DFT results

SrCoF6 in R-3m by hybrid DFT (HSE06) (remark: doubtful: a missing or small moment may come from starting with too little spin, or none) => calculated E_gap 2.0 eV
beryllium cadmium telluride Be₃CdTe₄ in P4̄3m by M11-L => calculated E_gap 2.6 eV
wurtzite boron arsenide by DD-r2SCANH => calculated E_gap 1.8 eV; vs lab value: BAs (cubic (zinc blende), F-43m): band gap = 1.82 eV (single crystal, 300 K, UV-visible absorption)
Ca-Ru compound Ca₄Ru in Pm3̄m by vdW-DF3-opt2 => calculated E_gap 0.0 eV
MgSnPAs in R3m, using the CdSnPAs cell parameters by r2SCAN-L => calculated E_gap 0.0 eV
Ca-Zn compound Ca₄Zn in I4/m by hybrid DFT (HSE06) => calculated E_gap 0.0 eV
Ag2GeS2Te in Imm2 by hybrid DFT (HSE06) => calculated E_gap 1.0 eV
LiScAlBiO6 in R3, +3% uniaxial strain along [1-100], other dimensions held by AM05 => calculated E_gap 0.7 eV
HfZrSnS6 in Cm by HSE06+D3(BJ) => calculated E_gap 1.3 eV
YCs₂BiSeS₃ in Pm by DFT (r2SCAN) => calculated E_gap 2.2 eV
elpasolite K₂LiScF₆ by r2SCANh => calculated E_gap 8.8 eV
yttrium aluminum fluoride YAlF₆ in Fm3̄m by hybrid DFT (HSE06) => calculated E_gap 9.6 eV
ordered Sc₀.₅In₀.₅N in P4̄m2 by PBE0 => calculated E_gap 3.0 eV
Ba-Sr-Mg compound BaSrMg in F4̄3m by rSCAN => calculated E_gap 0.0 eV
Sr-Ag-Sn compound SrAg₂Sn₂ in I4/mmm by DFT-PBEsol => calculated E_gap 0.0 eV
In-Y-Au-Ag compound InYAuAg in F4̄3m by hybrid DFT (HSE06) => calculated E_gap 0.0 eV
GaAlNAs in P2221, +2% biaxial strain in the (010) plane by OFR2 => calculated E_gap 0.0 eV
mercury nitride HgN₂ in C2/m by hybrid DFT (HSE06) => calculated E_gap 1.5 eV
Cd₄SnGeO₈ in C2/m, (010) in-plane biaxial strain of +1% by HSE12 => calculated E_gap 2.3 eV
gallium aluminum oxide GaAlO₃ in R3m, under 1.5 GPa pressure by HSE06+D3(BJ) => calculated E_gap 4.4 eV; vs lab value: GaAlO3 (alloy, R-3c): band gap = 6.45 eV (film, XPS energy-loss onset)
fluorine in Cmce, under 2 GPa pressure by PBEsol+D3(BJ) => calculated E_gap 2.3 eV
calcium titanium nitride CaTiN₂ in P4/nmm by DFT-PBEsol => calculated E_gap 0.7 eV
Co-Ni-Ag compound Co₂Ni₃Ag in P4/mmm, (001) in-plane biaxial strain of +1.5% by DFT (r2SCAN) => calculated E_gap 0.0 eV
MgMo4AlC2 in P-6m2 by DFT (r2SCAN) => calculated E_gap 0.0 eV
Mg-Ir-Ru-In compound Mg₃Ir₂RuIn₃ in P6̄2m by r2SCAN+SOC => calculated E_gap 0.0 eV
Cs₂LiAgThO₄ in Cm, using the Rb₂LiAgThO₄ cell parameters by r2SCAN+D4 => calculated E_gap 3.1 eV
YTeCl in P4/nmm by hybrid DFT (HSE06) => calculated E_gap 1.3 eV
HfV₃C₂N₂ in P3m1 by DFT (LDA) => calculated E_gap 0.0 eV
potassium actinium telluride KAcTe₂ in P6₃/mmc by DFT (r2SCAN) => calculated E_gap 2.2 eV
Nb-W compound Nb₅W₃ in R32 by MS-B86bl => calculated E_gap 0.0 eV
Cu-Ga compound CuGa₇ in Fm3̄m, using the AgGa₇ cell parameters by DFT-PBEsol => calculated E_gap 0.0 eV
Ga4PSb3 in P3m1, on the lattice of In4PSb3 by hybrid DFT (HSE06) => calculated E_gap 0.0 eV